Calculations on GdY (R-3m) (on the lattice of LaY) with WC yield a magnetic moment of 3.67 μB/atom. With rev-vdW-DF2, we obtain for AlBN2 (P-6m2) an electron effective mass of 0.82 m_e. Calculations on HfSeTe (P63mc) with PBE+D3(BJ) yield a density of states within about 0.2 eV of the Fermi level of 0.233 states/eV per atom. With PBEsol, we obtain for LaB12Pb (P4/mmm) (+2% biaxial strain in the (001) plane, other dimensions held) a mean distance to the nearest neighbour of 1.900 Å, a shortest distance from La to its first shell of neighbours of 3.084 Å and a longest distance from La to its first shell of neighbours of 3.114 Å. With r²SCAN, we obtain for TiAu (Pm-3m) (on the lattice of TiZn) (remark: doubtful) a magnetic moment of 0.53 μB/atom. Calculations on ordered Ba0.5Sr0.5Hf0.5Ti0.5O3 (Pmm2) (-3% biaxial strain in the (001) plane) with LDA yield an energy relative to the unstrained cell of 30.15 meV/atom and a mean in-plane stress, positive in tension of -12.24 GPa. With LDA, we obtain for IrCu2NiAl4 (Pmm2) (remark: doubtful: it includes the strain energy of another functional's geometry) a formation energy of -0.53 eV/atom. Calculations on Ge2N2O (Cmc21) (-1.5% uniaxial strain along [001]) with MACE-MPA-0 (machine-learned potential) yield an energy relative to the unstrained cell of 1.896 meV/atom and a uniaxial stress, positive in tension of -2.843 GPa. With LDA, we obtain for TiZrMoSi6 (P2) (remark: doubtful: it includes the strain energy of another functional's geometry) a formation energy of -0.60 eV/atom. Calculations on MnCoW2O8 (P2) with PBEsol yield a volume of 10.8 Å³/atom. Experiment gives AgI (F-43m) a volume of 34.31 Å³/atom (diffraction). Calculations on AgI (F-43m) (started as zinc blende) with LDA yield a volume of 32.2 Å³/atom. Calculations on GeSi2 (Cm) (+2% uniaxial strain along [010], other dimensions held) with GFN1-xTB (tight binding) yield an energy relative to the unstrained cell of 3.892 meV/atom and a uniaxial stress, positive in tension of 2.675 GPa.